Simulation summary

1. C10 Ge1 Si8 Sn1 (Pm): DFT (LDA) calculated band gap 1.14 eV
2. sodium cuprate(III) (NaCuO₂) (C2/m), (100) face, 11.5 Å slab: PBE+U calculated band gap 0.68 eV
3. TaTiGeSi3 (C2): DFT-PBEsol calculated band gap 0.00 eV
4. ScInAlN3 (P3m1): WC calculated band gap 1.62 eV
5. Cd2 S1 Se1 (Cm): DFT-PBEsol calculated band gap 0.79 eV
6. H4 Li1 Na3 (Pm-3m): DFT-HSE06 calculated band gap 4.58 eV
7. Al2CTe (R3m), (11-20) surface, 10.8 Å film: PBE0 calculated band gap 1.92 eV
8. AgNiAl (I4mm), (110) surface, 8.5 Å film: DFT-r2SCAN calculated band gap 0.00 eV
9. Ge1 Nb2 Se1 (Imm2), (100) face, 5.2 Å slab: DFT-PBE calculated band gap 0.00 eV
10. rhombohedral dibismuth triselenide (R-3m), freestanding sheet, 3L: PBE+D3(BJ) calculated band gap 0.38 eV [measured: Bi2Se3 (tetradymite-type layered, R-3m): optical gap = 0.58 eV (few layers, film, 4 layers, optical absorption)]
11. Ge1 Ni2 Si1 (Pmc2₁), (010) face, 5.6 Å slab: BLYP calculated band gap 0.00 eV
12. hexagonal delafossite ScCuO₂: HSEsol calculated band gap 3.63 eV [measured: ScCuO2 (phase not stated): optical gap = 3.3 eV]
13. Ag1 Cu1 Sc2 (Fm-3m): DFT-r2SCAN calculated band gap 0.00 eV
14. Ni1 Pt1 Si2 Ti2 (P-4m2): DFT-PBEsol calculated band gap 0.50 eV
15. Zn2SSe (Cm), (010) surface, 3.9 Å film: PBE0@PBE calculated band gap 4.76 eV
16. trigonal tellurium (P3₁21), (0001) face, 6.0 Å slab: DFT-PBE calculated band gap 0.41 eV [measured: bulk Te (P3121): band gap = 0.33 eV]
17. Hg1 I4 Mg1 (P2₁/m): HSE06@PBE calculated band gap 2.53 eV
18. aluminium monoxycarbide (Al₂CO) (P-6m2), (11-20) face, 8.6 Å slab: HSE06@PBE calculated band gap 3.35 eV
19. As4 Ga3 In3 Sb2 (Cm), (010) face, 12.8 Å slab: PBEsol0 calculated band gap 1.66 eV
20. As1 B6 N5 (P31m): WC calculated band gap 3.55 eV
21. polar orthorhombic zirconium(IV) oxide, (010) face, 5.1 Å slab: DFT-r2SCAN calculated band gap 3.84 eV [measured: bulk ZrO2 (phase not stated): band gap = 5.6 eV (nominal reported gap)]
22. potassium germanium triiodide (KGeI₃) (R3m): DFT (LDA) calculated band gap 0.77 eV
23. Fe4Ni (Fmmm), (010) surface, 5.9 Å film: DFT-PBEsol calculated band gap 0.00 eV
24. 2H-tantalum disulphide (P6₃/mmc), freestanding sheet, 2L: PBE+D3(BJ) calculated band gap 0.00 eV